- copper peroxide [R-3m, rhombohedral]: r²SCAN+D3(BJ) calculated density 5.466 g/cm³, mean distance to the closest neighbouring atom 1.919 Å, a 2.903 Å, c-axis lattice parameter 11.93 Å, minimum Cu–neighbor distance d_min 1.919 Å
- ordered Ga0.2Al0.8P0.2As0.8 [R3m, rhombohedral], +3.38% [1-100]/[11-20] shear strain: DFT-HSE06 theoretical smallest direct gap 2.158 eV
- HfSnS2Se2 [Cm, monoclinic]: r²SCAN-L electronic density of states near the Fermi level (within about 0.2 eV) 0.098 states/eV per atom
- Ga2Se2Te [I41md], +0.5% biaxial strain in the (100) plane: DFT-HSE06 volume per atom 29.6 Å³/atom [measured: unstrained Ga2Se2Te (I41md): volume 28.26 Å³/atom (diffraction)]